DFT results

Formula, Symmetry, System, Functional, Result, experimental value
CrW₄, "I4/m, No. 87", -, OFR2, density of states within about 0.2 eV of the Fermi energy 0.525 states/eV per atom, -
Nb₂ZrSi₂C₅, "R3m, No. 160", -, HISS, density of states within about 0.2 eV of the Fermi energy 0.269 states/eV per atom, -
Al₄Mo, "R3̄m, No. 166", -, r²SCAN+SOC, density of states within about 0.2 eV of the Fermi energy 0.417 states/eV per atom, -
CuSr, "R3̄m, No. 166", -, MN12-L, density of states within about 0.2 eV of the Fermi energy 0.636 states/eV per atom; average band velocity magnitude at EF 4.285 10⁵ m/s, -
AuNiZn₄, "P4/mmm, No. 123", using the Pt₄NiAu cell parameters, r2SCAN meta-GGA, density of states within about 0.2 eV of the Fermi energy 0.359 states/eV per atom, -
SrZn2MgGa, I4mm, -, optB88-vdW, density of states within about 0.2 eV of the Fermi energy 0.501 states/eV per atom, -
rock-salt HfN, Fm-3m, +2% biaxial strain in the (111) plane, r²SCAN+D3(BJ)-ATM+SOC, "density of states within about 0.2 eV of the Fermi energy 0.290 states/eV per atom; average band velocity magnitude at EF 10.96 10⁵ m/s; polarization-averaged intraband plasma energy 9.024 eV; in-plane Drude plasma frequency 9.002 eV; free-carrier plasma energy in the c direction 9.067 eV; product of resistivity and electron mean free path, averaged over directions 6.982 10⁻¹⁶ Ω m²", "HfN (Fm-3m): plasma energy 8.01 eV (film, 295 K, Drude-Lorentz fit to published optical spectra), plasma energy 7.3 eV (film, 295 K, Drude-Lorentz fit to published optical spectra), plasma energy 8.09 eV (film, 295 K, Drude-Lorentz fit to published optical spectra)"
NiIrW₆, "Pm3̄, No. 200", -, rev-vdW-DF2, density of states within about 0.2 eV of the Fermi energy 1.195 states/eV per atom, -
Rh₂AgSi, "P4/mmm, No. 123", -, GGA-PBEsol, density of states within about 0.2 eV of the Fermi energy 0.459 states/eV per atom; average band velocity magnitude at EF 5.236 10⁵ m/s; G_VRH 78.15 GPa; polycrystalline Young's modulus (Hill) 207.4 GPa; single-crystal elastic constant C11 346.8 GPa; single-crystal elastic constant C12 132.3 GPa, -
MoAs, P-6m2, -2% uniaxial strain along [0001], GGA-PBEsol, "density of states within about 0.2 eV of the Fermi energy 0.484 states/eV per atom; average band velocity magnitude at EF 5.177 10⁵ m/s; polarization-averaged intraband plasma energy 4.954 eV; in-plane Drude plasma frequency 4.740 eV; free-carrier plasma energy in the c direction 5.355 eV; product of resistivity and electron mean free path, averaged over directions 11.99 10⁻¹⁶ Ω m²", -
Bi₂AsS, "R3̄m, No. 166", -, r2SCAN meta-GGA, density of states within about 0.2 eV of the Fermi energy 0.478 states/eV per atom; average band velocity magnitude at EF 8.792 10⁵ m/s; single-crystal elastic constant C11 85.58 GPa; single-crystal elastic constant C12 50.08 GPa; single-crystal elastic constant C13 58.99 GPa; single-crystal elastic constant C33 112.2 GPa, -
Pd₂SrSiP, "I4mm, No. 107", -, r²SCAN-L, density of states within about 0.2 eV of the Fermi energy 0.452 states/eV per atom, -